Computed values

According to r2SCAN, the barium lanthanum oxide Ba2La2O5 in No. 62 has a V/N of 20.7 Å³ per atom.

At the r2SCAN level, the niobium rhodium phosphide NbRhP in No. 62 shows a V/N of 14.2 Å³ per atom.

At the r2SCAN+rVV10 level, ordered Mg0.2Hg0.8Te in No. 156 shows a V/N of 34.5 Å³ per atom.

At the r2SCAN+U level, CoO13Te6 in No. 2 shows a V/N of 14.4 Å³ per atom. When CoO13Te6 (R-3) is measured, the volume is 14.15 Å³/atom (298 K, diffraction).

According to r2SCAN, Tl3(CO3)F in P63/m has a V/N of 18.4 Å³ per atom. When Tl3(CO3)F (P21/m) is measured, the volume is 18.27 Å³/atom (diffraction).

According to r2SCAN, pyrochlore O7Sm2Zr2 has a V/N of 13.6 Å³ per atom.

According to r2SCAN, the yttrium nickel silicide YNiSi in No. 62 has a V/N of 17.0 Å³ per atom.

At the r2SCAN level, the magnesium molybdenum nitride Mg3MoN4 in No. 12 shows a V/N of 12.2 Å³ per atom.